Compound & Symmetry & System & Method & Result & observed \\
\hline
Pd₈Ti & I4/mmm & - & r2SCAN meta-GGA & unit-cell parameter a 8.299 Å; unit-cell edge length c 3.892 Å & - \\
OsK₂Br₆ & I4/m & substitutional iron on the osmium site, 1 in every 4 substituted & r2SCAN meta-GGA & unit-cell parameter a 7.250 Å; unit-cell edge length c 10.68 Å; mean dopant–neighbour distance over the 6 closest atoms 2.556 Å; lattice volume change on a per-atom basis 0.908 % & - \\
MgHg2S3 & Cmc21 & I substituting for S (next to 3 Hg and 1 Mg), 1 in 18 & r2SCAN meta-GGA & unit-cell parameter a 12.47 Å; lattice parameter b 7.215 Å; unit-cell edge length c 6.838 Å; mean dopant–neighbour distance over the 4 closest atoms 3.037 Å; lattice volume change on a per-atom basis 3.267 % & - \\
PrAsTe & Pnma & - & DFT (PBEsol) & unit-cell parameter a 7.580 Å; lattice parameter b 4.075 Å; unit-cell edge length c 10.01 Å; density 7.376 g/cc; average nearest-neighbor distance ⟨d_NN⟩ 2.923 Å; smallest interatomic separation 2.614 Å & a = 7.728, b = 4.12, c = 10.137 Å (153 K, on the paper's own axes) \\
Ag₂Pd₅Mo & I4/mmm & - & r2SCAN meta-GGA & unit-cell parameter a 3.960 Å; unit-cell edge length c 15.77 Å; density 11.33 g/cc; average nearest-neighbor distance ⟨d_NN⟩ 2.734 Å; average distance from Ag to its 12 nearest neighbors 2.853 Å & - \\
Al₄Ga₃ZnSr₂ & P4̄m2 & substitutional cadmium on the gallium site (4-fold site), 1 in every 12 substituted & r2SCAN meta-GGA & unit-cell parameter a 4.368 Å; unit-cell edge length c 11.08 Å; mean dopant–neighbour distance over the 4 closest atoms 2.674 Å; lattice volume change on a per-atom basis 0.802 % & - \\
Ti₂SiMoC₄ & P3m1 & - & r2SCAN meta-GGA & unit-cell parameter a 3.230 Å; unit-cell edge length c 21.82 Å & - \\
YBa₂B₂O₆Cl & P2₁/m & substitutional lutetium on the yttrium site, 1 in every 4 substituted & r2SCAN meta-GGA & unit-cell parameter a 6.424 Å; lattice parameter b 5.299 Å; unit-cell edge length c 11.29 Å; mean dopant–neighbour distance over the 7 closest atoms 2.276 Å; lattice volume change on a per-atom basis -0.544 % & - \\
Pt2CuGa & P4/mmm & Au substituting for Pt, 6.25% Au & r2SCAN meta-GGA & unit-cell parameter a 3.969 Å; unit-cell edge length c 3.565 Å; mean dopant–neighbour distance over the 12 closest atoms 2.740 Å; lattice volume change on a per-atom basis 0.591 % & - \\
Ru₅Ti₄Si & P4/mmm & - & r2SCAN meta-GGA & unit-cell parameter a 3.041 Å; unit-cell edge length c 15.12 Å; density 8.609 g/cc; average nearest-neighbor distance ⟨d_NN⟩ 2.618 Å; smallest interatomic separation 2.566 Å & - \\
NiTaSi & R3̄m & substitutional zinc on the silicon site, 1 in every 8 substituted & r2SCAN meta-GGA & unit-cell parameter a 3.892 Å; unit-cell edge length c 20.77 Å; mean dopant–neighbour distance over the 4 closest atoms 2.455 Å; lattice volume change on a per-atom basis 0.860 % & - \\
ZnIrF6 & R-3 & - & r2SCAN meta-GGA & unit-cell parameter a 4.997 Å; unit-cell edge length c 13.80 Å & - \\
Al₃IrCo₃Ag & P4mm & - & r2SCAN meta-GGA & unit-cell parameter a 3.081 Å; unit-cell edge length c 11.39 Å; density 8.569 g/cc; average nearest-neighbor distance ⟨d_NN⟩ 2.538 Å; average distance from Ir to its 10 nearest neighbors 2.585 Å & - \\
ScZrFeGe2 & C2/m & - & r2SCAN meta-GGA & unit-cell parameter a 10.02 Å; lattice parameter b 3.971 Å; unit-cell edge length c 9.649 Å; density 6.660 g/cc; average nearest-neighbor distance ⟨d_NN⟩ 2.492 Å; β (conventional cell) 118.8 deg & - \\
Hf₈C₄N₃ & C2/m & - & r2SCAN meta-GGA & unit-cell parameter a 9.161 Å; lattice parameter b 9.179 Å; unit-cell edge length c 6.481 Å & - \\
ordered SrMg₀.₈Zn₀.₂ & P4/mmm & - & r2SCAN meta-GGA & unit-cell parameter a 4.043 Å; unit-cell edge length c 21.50 Å & - \\